We ran GGA-PBEsol on Sr₂ZnO₂ClBr (I4mm) (remark: without LO-TO splitting) and found that its highest-frequency Γ mode without LO–TO splitting is 493 1/cm.
We ran r²SCAN on SnHfSiGeO₇ (P1) (ε_[001] = -3.6%, uniaxial) and found that its a-axis lattice constant is 4.817 Å, its unit-cell parameter b is 5.594 Å, its c-axis length is 5.427 Å, its mass density is 5.978 g/cm3, its mean nearest-neighbor separation is 1.762 Å and its shortest O–X distance (X in the first shell) is 1.629 Å.
When NbOsAs (F4̄3m) is calculated with TPSSh, the computed bandgap is 0.81 eV.
When Sn₅Pb₃O₁₂ (P1) is calculated with HISS, the computed bandgap is 1.23 eV.
When VMoF6 (R-3) (+2.25% uniaxial strain along [11-20], other dimensions held) is calculated with MACE-MPA-0 (machine-learned potential), the lowest zone-centre optic mode frequency (negative when imaginary) is 100.9 1/cm.
When Hg4SiGe3Te4 (P3m1) (-2.25% biaxial strain in the (0001) plane) is calculated with HSE, the near-Fermi-level density of states (DOS, window half-width ≈ 0.4 eV) is 0.155 states/eV per atom and the average in-plane stress (tensile positive) is -0.647 GPa.
We ran GGA-PBEsol on Au₅Pt₃ (P4/mmm) (remark: without LO-TO splitting) and found that its highest-frequency Γ mode without LO–TO splitting is 173 1/cm.
When MoPt₂Au (P4/mmm) is calculated with LDA+SOC, the near-Fermi-level density of states (DOS, window half-width ≈ 0.2 eV) is 0.626 states/eV per atom.
When delta-Pd₂Al₃ is calculated with r2SCAN-L, the ΔEf is -0.73 eV/atom.
When NaBaSeF (P4/nmm) (using the NaBaTeF cell parameters) is calculated with GGA-PBEsol, the lowest zone-centre optic mode frequency (negative when imaginary) is 27.67 1/cm, the average electronic part of the relative permittivity is 4.136, the zero-frequency electronic refractive index (directional average) is 2.034 and the birefringence n∥ − n⊥ relative to the optic axis is -0.109.
We ran PET-OMAD-S (machine-learned potential) on BaCa₃Be₂N₄ (Amm2) and found that its ΔEf is -0.89 eV/atom.
We ran PET-OMAD-S (machine-learned potential) on PdAs2 (C2/c) and found that its volume per atom is 19.6 A^3/atom. As measured, PdAs2 (Pa-3) has a volume of 17.87 Å³/atom (diffraction).
We ran vdW-DF on Na₂BaSnBr₆ (R3) and found that its ΔEf is -1.91 eV/atom.
When WVSiGe₃ (Amm2) is calculated with GGA-PBEsol, the volume per atom is 14.2 A^3/atom.
When RuRh3Pt4 (P4/mmm) is calculated with PET-OMAD-S (machine-learned potential), the ΔEf is 0.14 eV/atom.
When ZnPb5Se6 (C2/m) is calculated with GGA-PBEsol, the volume per atom is 26.7 A^3/atom.
We ran WC on Sr₂AgP (R3̄m) and found that its computed min. direct gap is 0.600 eV.
When WRuAl₂ (Cmcm) is calculated with GGA-PBEsol (remark: without LO-TO splitting), the highest-frequency Γ mode without LO–TO splitting is 386 1/cm.
When SnSi₂Ge (Cm) is calculated with PET-OMat-S (machine-learned potential), the volume per atom is 24.7 A^3/atom.
We ran BEEF-vdW on stannite Cu₂ZnGeS₄ (I4̄2m) and found that its computed bandgap is 0.36 eV. Experimentally, it has a band gap of 2.25 eV (stannite, 300 K, direct).
When Zr₄Al (I4/m) is calculated with r2SCAN-L, the volume per atom is 21.6 A^3/atom.
We ran PET-OMAD-S (machine-learned potential) on Pb2Si2CGe3 (Cm) and found that its volume per atom is 22.6 A^3/atom.
When hcp Au (P6₃/mmc) (ε_[112̄0] = -0.5%, uniaxial) is calculated with LDA (remark: doubtful: the k-mesh, or the interpolation on it, may be too coarse), the strain energy Es is 0.169 meV/atom and the uniaxial tensile stress (negative in compression) is -0.680 GPa.
We ran r2SCAN+rVV10 on ZrSeTe (C2/m) and found that its shortest Se–X distance (X in the first shell) is 2.679 Å and its longest Se bond length in the first coordination shell is 2.688 Å.